First-principles data

When neutral H_i in orthorhombic FSeY (space group Pnma) (24-site supercell, all Δμ = 0 relative to the elemental phases) is calculated with DFT-PBEsol, the formation energy is 1.8 eV.
We ran DFT-PBEsol on La2Pt8Cu2Al3Ga (space group Pm) and found that its volume is 17 Å³/atom.
We ran PBEsol+DMFT on Cd_Ge in A15 Cr3Ge (1 of 8 replaced) and found that its largest lasting moment of a d shell in the paramagnet is 0.207 μB and its largest instantaneous moment of a d shell is 1.996 μB.
We ran HSE06+D3(BJ) on neutral Xe_i in monoclinic I (space group P2/c) (32-atom simulation cell) and found that its computed widest gap near the Fermi level is 1.061 eV and its computed gap between filled and empty levels is 1.061 eV. Experimentally, undoped I (Cmce) has a band gap of 1.3 eV.
When trigonal As2Cs3Na2Rb (space group P3m1) is calculated with DFT-PBEsol, the electron effective mass is 0.13 m_e.
We ran optB86b-vdW on W_Mo (site 2 of 2) in hexagonal As3K2Mo3 (space group P-6m2) (1 of 12 replaced) and found that its density of states within about 0.4 eV of the Fermi level is 0.544 states/eV per atom.
We ran DFT-HSE06 on monoclinic Mg2S5SeZn4 (space group Cm) and found that its computed widest gap near the Fermi level is 3.227 eV and its computed gap between filled and empty levels is 3.227 eV.
We ran DFT-r2SCAN on Ni5Si (space group Cmmm) (remark: doubtful) and found that its volume is 10 Å³/atom.
We ran DFT (LDA) on the (11-20) surface of La3Bi2Te (space group P-3m1) (4.6 Å film) and found that its density of states within about 0.2 eV of the Fermi level is 0.524 states/eV per atom.
When a (010)-oriented surface of monoclinic HfK2Li2Se4 (space group C2/m) (6.0-Å-thick slab) is calculated with DFT-PBEsol, the ionization potential is 3.2 eV.
We ran DFT-PBEsol on a (010)-oriented surface of monoclinic Pb3S2Sn2Te3 (space group Cm) (4.4-Å-thick slab) and found that its computed band gap is 1.2 eV.
When neutral Va_Ag (next to 9 Ag and 3 Cu) in trigonal Ag8Cu (space group P-31m) (27-atom simulation cell) is calculated with HSE12 (remark: doubtful), the density of states within about 0.4 eV of the Fermi level is 0.234 states/eV per atom.
We ran DFT-r2SCAN on a (100)-oriented surface of tetragonal Ag3MnSe4 (space group I-42m) (11.7-Å-thick slab) and found that its mean distance to the nearest neighbour is 2.438 Å, its distance between the film's outermost nuclei is 11.65 Å and its shortest distance between two atoms is 2.277 Å.
We ran DFT-HSE06 on a (11-20)-oriented surface of trigonal Cs2H6Si (space group P-3m1) (8.6-Å-thick slab) and found that its ionization potential is 4.4 eV.
When cubic AgPd2Se4 (space group Fd-3m) is calculated with DFT-HSE06, the density of states within about 0.4 eV of the Fermi level is 0.430 states/eV per atom.
We ran DFT-r2SCAN on Co3Si2Ge (space group P-3m1) and found that its formation energy is -0.2 eV/atom.
When rhombohedral Ni3Rh2 (space group R-3m) is calculated with PET-OMat-S (machine-learned potential), the volume is 12 Å³/atom.
When a (100)-oriented surface of orthorhombic Fe3Ni2 (space group Pmna) (8.0-Å-thick slab) is calculated with DFT-PBEsol, the magnetic moment is 1.8 μB/atom.
We ran DFT-r2SCAN on a (100) film of BaAu2InSn (about 9 Å thick, with Ag for the outermost Au) and found that its work function is 3.8 eV.
We ran DFT (LDA) on a (11-20)-oriented surface of trigonal AuNiPdSn2 (space group P3m1) (6.6-Å-thick slab) (remark: doubtful: it includes the strain energy of another functional's geometry) and found that its surface energy is 1.2 J/m2.
When a (11-20)-oriented surface of rhombohedral ordered Ba0.5Sr0.5F (space group R-3m) (6.6-Å-thick slab) is calculated with DFT-PBEsol, the density of states within about 0.2 eV of the Fermi level is 0.341 states/eV per atom.
When a (010)-oriented film of Co2IrW (~9 Å thick ({10-10} of the parent hexagonal lattice), outermost Ir replaced by Ru) is calculated with DFT-r2SCAN, the density of states within about 0.2 eV of the Fermi level is 0.695 states/eV per atom, the spin polarisation near the Fermi level is -12.37 % and the largest spin moment on one atom is 1.113 μB.
When tetragonal CdCe2Pd2 (space group P4/mbm) is calculated with SevenNet-0 (machine-learned potential), the volume is 23 Å³/atom.
When tetragonal C3NbTaV (space group I4mm) is calculated with MACE-MPA-0 (machine-learned potential), the lowest optical phonon at the zone centre (negative if imaginary) is 126.5 cm⁻¹.